DFT results

Q: What does GW (G0W0 from LDA) give for WMoSe3Te (#156) (-1.5% uniaxial strain parallel to [1-100]) (remark: doubtful)?
A: The theoretical Eg is 0.70 eV.

Task: estimate the MS2 result for ZrWC (#156) (biaxially strained by -2.25% in the (11-20) plane).
Answer: near-Fermi-level density of states (DOS, window half-width ≈ 0.2 eV) 0.473 states/eV per atom and average vF 2.344 10⁵ m/s

Task: estimate the r2SCAN+rVV10 result for zinc-blende cadmium selenide (#216).
Answer: volume 28.5 A^3/atom
When CdSe (P63mc) is measured, the volume is 28.05 Å³/atom (diffraction).

Q: What does revPBE+D3(BJ) give for wurtzite indium antimonide (biaxially strained by -1% in the (11-20) plane)?
A: The theoretical Eg is 0.00 eV.
When unstrained InSb (sphalerite, F-43m) is measured, the band gap is 0.17 eV (300 K, direct).

Task: estimate the PBE result for AlGaSe3 (#12).
Answer: volume 23.8 A^3/atom

Q: What does PBEsol give for HgGeSb2 (#160) (+1.6% uniaxial strain parallel to [0001])?
A: The average Poisson strain is -0.505 %.

Q: What does PBE give for rock-salt lutetium monoselenide?
A: The density of states at the Fermi energy is 0.477 states/eV per atom and the average vF is 8.693 10⁵ m/s.

Task: estimate the PBEsol result for wurtzite magnesium telluride ((11-20) in-plane biaxial strain of +2%, no out-of-plane cell relaxation).
Answer: total energy per atom referenced to zero strain 6.419 meV/atom and direction-averaged in-plane stress σip (positive for tension) 1.506 GPa

Q: What does rev-vdW-DF2 give for HfSeTe (#187) (biaxially strained by -1.5% in the (0001) plane)?
A: The a-axis length is 3.686 angstrom, the unit-cell parameter c is 13.65 angstrom, the ρ is 7.963 g/cm^3, the average nearest-neighbor distance ⟨dNN⟩ is 2.788 angstrom, the minimum first-shell coordination distance d_min of Hf is 2.705 angstrom and the distance from hafnium to the furthest atom in its first coordination sphere is 2.871 angstrom.

Task: estimate the r2SCAN result for LaPt3B (#191) (biaxially strained by -0.8% in the (0001) plane).
Answer: near-Fermi-level density of states (DOS, window half-width ≈ 0.2 eV) 0.387 states/eV per atom, total energy per atom referenced to zero strain 2.504 meV/atom and direction-averaged in-plane stress σip (positive for tension) -2.809 GPa

Task: estimate the r2SCAN result for ZrTi3O8 (Cm).
Answer: theoretical Eg 3.25 eV

Task: estimate the PET-MAD-S 1.6 (machine-learned potential) result for Nb2Mo2CN3 (#156).
Answer: volume 10.6 A^3/atom

Q: What does MACE-MPA-0 (machine-learned potential) give for Ir4Mn3Al (#229)?
A: The heat of formation is -0.40 eV/atom.

Q: What does r2SCAN give for B2NSb (#38) (lattice fixed to that of B2NAs)?
A: The near-Fermi-level density of states (DOS, window half-width ≈ 0.4 eV) is 0.174 states/eV per atom.

Task: estimate the PBE result for Nb8AsP7 (#5).
Answer: heat of formation -0.99 eV/atom

Task: estimate the PBEsol result for NaAgIn2S4 (#12).
Answer: heat of formation -0.63 eV/atom